First-principles data

At the HSE06 hybrid DFT level, WTi4 (No. 87) shows a frequency of the lowest Γ-point optical mode (negative values denote imaginary frequencies) of 62.72 cm^-1.
According to r2SCAN meta-GGA, AlGaB2Sb4 (No. 38) has a frequency of the lowest Γ-point optical mode (negative values denote imaginary frequencies) of 57.10 cm^-1, an average lattice thermal conductivity at 300 K of 38.31 W/m·K and an average lattice thermal conductivity of the isotopically pure crystal at 300 K of 40.39 W/m·K.
According to HSE06 hybrid DFT, Sr4NiPtCu2P4 (Imm2) (+1% biaxial strain in the (001) plane) has a theoretical energy gap of 0.00 eV.
According to HSE06 hybrid DFT, AlGaIn2Sb4 (No. 8) has a theoretical energy gap of 0.57 eV.
According to DFT (PBEsol), Cd5S4Se (No. 8) (+4.5% [010] uniaxial strain, lateral dimensions fixed) has an energy relative to the unstrained structure of 13.56 meV/atom and an applied uniaxial stress (σ > 0 for tension) of 3.723 GPa.
According to MS-PBEl, RuZr3 (No. 71) has a formation energy of -0.32 eV/atom.
According to DFT-LDA, Ge2AlTaO6 (Pmm2) has a theoretical minimum direct band gap of 2.317 eV.
According to DFT (PBEsol), cubic boron arsenide (No. 216) (ε_[001] = +1.5%, uniaxial) (remark: without LO-TO splitting) has a highest optical phonon frequency at Γ of 685 cm^-1. As measured, unstrained BAs (zinc blende, F-43m) has a highest zone-centre phonon of 698 cm⁻¹ (single crystal, 294 K, Raman spectroscopy).
According to DFT (PBEsol), LaNiO2 (P4/mmm) has a total magnetic moment per atom of 0.02 μ_B/atom.
At the r2SCAN meta-GGA level, Sb2Al3As5 (No. 119) (at 3 GPa) shows a volume per atom of 25.0 Å3/atom.
According to PET-OMAD-S (machine-learned potential), SnSiS2Se2 (C2) has a formation energy of -0.42 eV/atom.
According to DFT (PBEsol), Ta2Ca3O8 (No. 12) (remark: without LO-TO splitting) has a highest optical phonon frequency at Γ of 890 cm^-1.
At the MS-PBEl level, PtTe3 (No. 123) shows a volume per atom of 25.3 Å3/atom.
According to HSE06 hybrid DFT, Sn2GeSi5 (No. 35) has a volume per atom of 23.7 Å3/atom.
At the DFT (PBEsol) level, SnPbSe2 (No. 123) (-1.6% biaxial strain parallel to (001)) shows a volume per atom of 26.6 Å3/atom.
According to r2SCAN meta-GGA, NbZrHf2N4 (No. 156) has an intrinsic resistivity at 300 K of 56.6 μΩ cm.
At the rMS-RPBEl level, Ba2SrNa (F-43m) shows a volume per atom of 60.3 Å3/atom.
According to HSE06 hybrid DFT, Al2CaGe2 (No. 12) has a theoretical energy gap of 0.00 eV.
At the HSE06 hybrid DFT level, PdKCsGe2 (No. 187) (+1% biaxial strain parallel to (10-10)) shows a theoretical minimum direct band gap of 0.896 eV, an energy relative to the unstrained structure of 2.019 meV/atom and an average in-plane stress (tensile positive) of 0.723 GPa.
According to LDA+U, CdI2-type vanadium diiodide (No. 164) has a largest single-site spin moment (m_max) of 2.724 μB.
At the LDA (VWN) level, Fe3N2 (No. 139) (ε_[100] = +1.5%, uniaxial) (remark: not the ground state) shows an electronic density of states near the Fermi level (within about 0.4 eV) of 1.252 states/eV per atom and a largest single-site spin moment (m_max) of 2.313 μB.
At the DFT (PBEsol) level, Sn5Ge2Si3 (No. 44) shows a volume per atom of 27.4 Å3/atom.
According to DFT (PBEsol), Zn2AcPN4 (No. 121) ((100) in-plane biaxial strain of +2.25%, no out-of-plane cell relaxation) (remark: without LO-TO splitting) has a highest optical phonon frequency at Γ of 808 cm^-1.
At the DFT-LDA level, Al2In2AsSb3 (No. 25) shows a frequency of the lowest Γ-point optical mode (negative values denote imaginary frequencies) of 41.45 cm^-1.
According to optPBE-vdW, Hg2Be2SeS3 (No. 6) has a bulk modulus B of 63 GPa.
According to HSE06 hybrid DFT, In2Sc3Y2N7 (No. 160) (-1.5% biaxial strain parallel to (0001)) has a theoretical energy gap of 1.54 eV.
At the WC level, MgO (magnesia) (No. 225) (ε_[111] = +2.25%, uniaxial) shows an energy relative to the unstrained structure of 4.835 meV/atom and an applied uniaxial stress (σ > 0 for tension) of 7.396 GPa.
At the PET-MAD-S 1.6 (machine-learned potential) level, ZnCu2SiS2Te2 (No. 5) (-1.5% biaxial strain parallel to (001)) shows an energy relative to the unstrained structure of 3.237 meV/atom and an average in-plane stress (tensile positive) of -1.609 GPa.
At the MACE-MPA-0 (machine-learned potential) level, Zn2PdBa (No. 166) shows a frequency of the lowest Γ-point optical mode (negative values denote imaginary frequencies) of 28.19 cm^-1.
According to r2SCAN meta-GGA, AlZr2 (No. 140) (in the unit cell of Zr2Si) has an electronic density of states near the Fermi level (within about 0.2 eV) of 0.936 states/eV per atom.
According to DFT (PBEsol), InGaAl2P2Sb2 (P2) (+2.4% biaxial strain in the (001) plane, other dimensions held) (remark: doubtful: the gap is so narrow that the bands may be crossed or inverted) has a theoretical energy gap of 0.14 eV.
At the r2SCAN+rVV10 level, TlF (thallous fluoride) (No. 129) (at 1 GPa) shows a volume per atom of 19.6 Å3/atom. In experiments on TlF (P4/nmm) at ambient pressure, the volume is 21.91 Å³/atom (diffraction).